Calculated properties

formula & symmetry & system & method & remark & result & measured \\
\hline
Y3Cu2Al7 & R-3m & - & r²SCAN & - & heat of formation -0.5 eV atom⁻¹ & - \\
Y2TeS2 & Immm & - & derived from AMSET without the carriers' screening of phonons (r²SCAN's bands fitted to HSE06's, with spin-orbit coupling), and from the phonons' Boltzmann equation (r²SCAN+rVV10) & - & peak n-type ZT at 900 K with the lattice thermal conductivity scaled from 300 K 0.59 & - \\
orthorhombic AlAs$_2$K$_2$Na & Ibam, #72 & - & r²SCAN+rVV10 & - & lattice contribution to the thermal conductivity at 300 K, maximized over direction (Boltzmann equation, r2SCAN functional) 3.45 W/m·K & - \\
W3Al & Pm-3n & - & r²SCAN & - & bulk modulus 268 GPa & - \\
tetragonal GeSe$_4$Zn$_2$ & I-42m, #121 & - & PBEsol, with HSE06's band energies & - & μ(m*$_{DOS}$/m$_0$)^(3/2) for electrons 37 cm² V⁻¹ s⁻¹; p-type weighted mobility μ$_p$(m$_d$*/m$_0$)^(3/2) 46 cm² V⁻¹ s⁻¹; basal-plane hole mobility (tetragonal, trigonal or hexagonal crystal) 34 cm² V⁻¹ s⁻¹; μ$_e$ ∥ c in a uniaxial crystal 320 cm² V⁻¹ s⁻¹; ambipolar charge-carrier mobility (μ$_{amb}$) 67 cm² V⁻¹ s⁻¹ & - \\
CaB2C6 & P6/mmm & - & HSE & - & computed band gap 0.0 eV & - \\
Li2CuO2 & Immm & - & r²SCAN & - & magnetic moment per atom 0.0 μB/atom & saturation moment per atom 0.198 μB (single crystal, in a saturating field, 1.45 K, pulsed-field magnetization to 60 T) \\
type-I clathrate Ba$_4$Si$_{23}$ & - & - & r²SCAN & - & bulk modulus 81 GPa & bulk modulus 93 GPa (type-I clathrate, Murnaghan fit of P-V data) \\
tetragonal CNi$_6$Sc$_2$ & P4/mmm, #123 & - & r²SCAN, for the best-conducting or the mean polarisation & above a zero of ε1 at 0.56 eV that is too damped to count & lowest plasmon excitation energy (polarization-averaged or polarized along the best-conducting direction) 10.86 eV & - \\
ThPd5Ag2 & I4/mmm & - & r²SCAN & - & bandwidth of hyperbolic dispersion 0.00 eV; chroma in the L*a*b* color space 0.4; color coordinate L* 78; color coordinate a* 0.00; b* value 0.0; minimum principal-axis plasma energy ħω_p,min 2.58 eV & - \\
tetragonal HgSb$_4$Sn$_2$Zn & I-4, #82 & - & Meep, on r²SCAN+rVV10 & - & ER of the wire-grid polarizer (WGP) at 193 nm 9.8 dB; wire grid polarizer transmission (193 nm) 27 % & - \\
monoclinic B$_4$Ba$_2$S$_{13}$Sr$_5$ & C2/c, #15 & - & HSE & - & heat of formation -1.6 eV atom⁻¹ & - \\
trigonal LaMnO$_6$Sb & P312, #149 & - & harmonic phonons (r²SCAN, with PBEsol+U's Born charges) & - & r2SCAN zero-point vibrational energy 70.3 meV atom⁻¹; highest r2SCAN phonon frequency 713 1/cm; r2SCAN frequency of the softest cell-doubling mode (imaginary shown as negative) 36 1/cm; band-edge frequency ratio f$_{upper}$/f$_{lower}$ of the first phononic bandgap calculated with r2SCAN (1 if no gap exists) 1.03; volumetric heat capacity at 298 K in the harmonic approximation (r2SCAN) 2.325 MJ/(m³·K) & - \\
monoclinic Ge$_3$Mg$_2$O$_8$ & C2/m, #12 & - & HSE06, on the structure from r²SCAN, of the electrons alone, at long wavelengths & - & HSE06 birefringence 0.141; refractive index n (HSE06) 1.790 & - \\
monoclinic ordered SiTe$_{0.5}$S$_{0.5}$ & Pm, #6 & - & r²SCAN+rVV10 & - & mean absorption cross section per unit volume of a small sphere in water at wavelengths from 400 to 700 nm 12.1 μm² per μm³ & - \\
Ca5TaN5 & Pbcm & - & r²SCAN & - & shear modulus of elasticity 47 GPa; Young's modulus E 120 GPa & - \\
cubic ordered Cd$_{0.75}$Zn$_{0.25}$Se & P-43m, #215 & - & derived from AMSET without the carriers' screening of phonons (r²SCAN's bands fitted to HSE06's, with spin-orbit coupling), and from the phonons' Boltzmann equation (r²SCAN+rVV10) & - & peak n-type ZT at 900 K with the lattice thermal conductivity scaled from 300 K 0.285 & - \\
tetragonal AuPb$_3$ & I-42m, #121 & - & GGA-PBEsol & - & Allen–Dynes log-average phonon frequency (SOC included) 4.7 meV; λ$_L$ (clean limit, with SOC) 91 nm; superconducting coherence length in the clean limit, including spin-orbit coupling 73 nm; relative spread of the superconducting gap Δ$_k$ across the Fermi surface with spin–orbit coupling (SOC) 14 %; electron–phonon coupling constant times mean square phonon energy, including spin–orbit coupling 38 meV² & - \\
BaCuZnF7 & P21/c & - & r²SCAN+U & - & phonon mean free path at 50% cumulative lattice thermal conductivity at 300 K (BTE, r2SCAN+U) 25.2 nm; four-phonon scattering fraction for heat-carrying modes at 300 K from the Boltzmann transport equation with r2SCAN+U 6.7 % & - \\
(01-18)-oriented rhombohedral AsInSeZn surface & R3m, #160 & - & r²SCAN+rVV10 & - & specific surface energy 0.6 J/m^2 & - \\
rhombohedral Br$_2$Hf & R3m, #160 & - & HSE06+D3 & - & computed minimum vertical gap between the valence and conduction bands 2.02 eV; density 8.17 g/cc; formation energy with respect to competing phases 9 meV atom⁻¹ & - \\
(211)-oriented tetragonal MgNi$_2$Tb$_2$ surface & P4/mbm, #127 & nonmagnetic calculation & r²SCAN+rVV10 & - & WF 3.4 eV & - \\
tetragonal La$_2$ScSi$_2$ & P4/mbm, #127 & - & r²SCAN+rVV10 & - & volume 25 Å3/atom & - \\
monoclinic FeGe & - & - & r²SCAN+DMFT at 600 K with a fixed double counting & - & relative resistivity variation (assumed scattering rate 1/τ → 0.1/τ) 14 %; paramagnetic DMFT electronic thermal conductivity at 600 K 11.1 W/m·K & - \\
ThCu2P2 & P-3m1 & - & HSE & - & computed minimum vertical gap between the valence and conduction bands 1.10 eV; computed E$_g$ (with SOC) 0.52 eV; density 7.67 g/cc; formation energy with respect to competing phases -60 meV atom⁻¹ & - \\
monoclinic O$_8$SnTi$_3$ & P2, #3 & - & r²SCANh & - & ion-clamped dielectric constant 5.47; frequency of the lowest-lying optic mode at the zone centre 138 1/cm; highest optical phonon frequency for q → 0 including the nonanalytic term 848 1/cm & - \\
hexagonal AsCu & P6$_3$/mmc, #194 & - & r²SCAN & - & shear modulus of elasticity 28 GPa; Young's modulus E 79 GPa & - \\
Sr2ZnS3 & Pnma & - & GGA-PBEsol & - & computed band gap 2.2 eV & - \\
orthorhombic perovskite BaO$_3$Ti & - & - & DD-r²SCANH with spin-orbit coupling & - & computed band gap 4.3 eV & BaO3Ti (P4mm): band gap 3.1 eV (bulk) \\
LaRuSi3 & I4mm & - & isotropic Eliashberg theory in PBEsol & - & superconducting critical temperature T$_c$ from the isotropic Eliashberg equations 0.5 K & - \\
(101)-oriented orthorhombic CaSb$_2$Sr$_2$ surface & Ibam, #72 & - & r²SCAN+rVV10 & - & specific surface energy 0.7 J/m^2 & - \\
(001)-oriented orthorhombic Sc$_2$TeY surface & Cmcm, #63 & - & r²SCAN+rVV10 & - & specific surface energy 1.2 J/m^2 & - \\